DFT results

In experiments on undoped LiTaO3 (R3c), the band gap is 4.8 eV. PBEsol predicts that B substituting for Li in ferroelectric LiTaO3 [R3c] (1 in 8) has a calculated maximum gap around the Fermi energy of 3.575 eV and a calculated HOMO-LUMO gap of 0.000 eV.
PBEsol predicts that sulfur-site iodine in Mg2Zn2STe3 [Pm] (1/4 substitution) has a calculated maximum gap around the Fermi energy of 1.402 eV and a calculated HOMO-LUMO gap of 0.000 eV.
LDA predicts that Ga4Se3S [C2/m] has a calculated maximum gap around the Fermi energy of 0.952 eV and a calculated HOMO-LUMO gap of 0.952 eV.
In experiments on undoped BaNb2O6 (C2221), the band gap is 3.77 eV (powder, diffuse reflectance). HSE06 predicts that niobium-site rhenium in barium metaniobate (BaNb2O6) [Pbam] (1/8 substitution) has a calculated maximum gap around the Fermi energy of 1.678 eV, a calculated HOMO-LUMO gap of 1.526 eV and a M_tot per cell of 2 μB.
DD-RSH-CAM gives a neutral titanium antisite on the calcium site in Ca2TiO4 [Fddd] (simulation box of 28 atoms) a calculated maximum gap around the Fermi energy of 3.525 eV, a calculated HOMO-LUMO gap of 3.371 eV, a M_tot per cell of 2 μB and a largest atomic spin magnetic moment of 1.522 μB.
Experimentally, undoped LuVO4 (I41/amd) has a band gap of 3.8 eV (single crystal). HSE06 predicts that vanadium-site tellurium in zircon-type lutetium vanadate (1/8 substitution) has a calculated maximum gap around the Fermi energy of 2.740 eV, a calculated HOMO-LUMO gap of 1.717 eV, a M_tot per cell of 1 μB and a largest atomic spin magnetic moment of 0.163 μB.
HSE06 predicts that lithium-site lead in lithium yttrium double tungstate (LiYW2O8) [P2/c] (1/4 substitution) has a calculated maximum gap around the Fermi energy of 3.240 eV, a calculated HOMO-LUMO gap of 0.000 eV, a M_tot per cell of 1 μB and a largest atomic spin magnetic moment of 0.186 μB.
HSE06 predicts that CaSnBr4 [C2/m] has a calculated maximum gap around the Fermi energy of 3.254 eV and a calculated HOMO-LUMO gap of 3.254 eV.
RS-DDH gives KNaSr2Cl6 [R3] a calculated maximum gap around the Fermi energy of 8.690 eV and a calculated HOMO-LUMO gap of 8.690 eV.
In experiments on GdNbO4 (C2/c), the optical gap is 4.93 eV (from a fit that allows for excitons, at an unstated temperature, by diffuse reflectance, on a powder). revPBE0 gives gadolinium orthoniobate (GdNbO4) [C2/c] a calculated maximum gap around the Fermi energy of 5.933 eV, a calculated HOMO-LUMO gap of 5.933 eV and a largest atomic spin magnetic moment of 6.838 μB.
r2SCANh predicts that germanium-site antimony in BaZrGeO5 [C2/c] (1/4 substitution) has a calculated maximum gap around the Fermi energy of 2.268 eV, a calculated HOMO-LUMO gap of 1.339 eV, a M_tot per cell of 1 μB and a largest atomic spin magnetic moment of 0.206 μB.
PBEsol predicts that a neutral magnesium antisite on the indium site (site 2 of 2) in MgIn2SnO6 [R3] (simulation box of 40 atoms) (remark: doubtful: the moment doesn't fit the electron count, so bands are partly filled on this k-mesh) has a calculated maximum gap around the Fermi energy of 1.922 eV and a calculated HOMO-LUMO gap of 0.000 eV.
CAM-B3LYP gives copper-site tellurium (site 2 of 2) in BaCu3O4 [Cmmm] (1/12 substitution) (remark: doubtful) a calculated maximum gap around the Fermi energy of 1.751 eV, a calculated HOMO-LUMO gap of 0.000 eV, a M_tot per cell of 3 μB and a largest atomic spin magnetic moment of 0.664 μB.
SOGGA11 predicts that oxygen-site sulfur (2-fold site) in CaGa2As2O7 [R32] (14.3% S doping) has a calculated maximum gap around the Fermi energy of 3.293 eV and a calculated HOMO-LUMO gap of 3.293 eV.
As measured, undoped PtS (tetragonal, B17, P42/mmc) has an optical gap of 0.8 eV (polycrystal). HSE06 predicts that platinum-site bismuth (site 1 of 3) in platinous sulfide (PtS) [P42/m] (12.5% Bi doping) has a calculated maximum gap around the Fermi energy of 0.253 eV and a calculated HOMO-LUMO gap of 0.000 eV.
HISS predicts that phosphorus-site arsenic in dittmarite-type KH2CoPO5 (1/4 substitution) has a calculated maximum gap around the Fermi energy of 6.025 eV, a calculated HOMO-LUMO gap of 6.025 eV, a M_tot per cell of 12 μB and a largest atomic spin magnetic moment of 2.731 μB.